DFT results

* Ge2 Pt2 Y1 [I4/mmm]: r²SCAN+rVV10 mean atomic volume 18.3 Å3/atom
* diamond (carbon): DFT (LDA) theoretical minimum vertical band gap 5.570 eV [observed: smallest direct gap 7.3 eV (ultraviolet reflectance with Kramers-Kronig analysis)]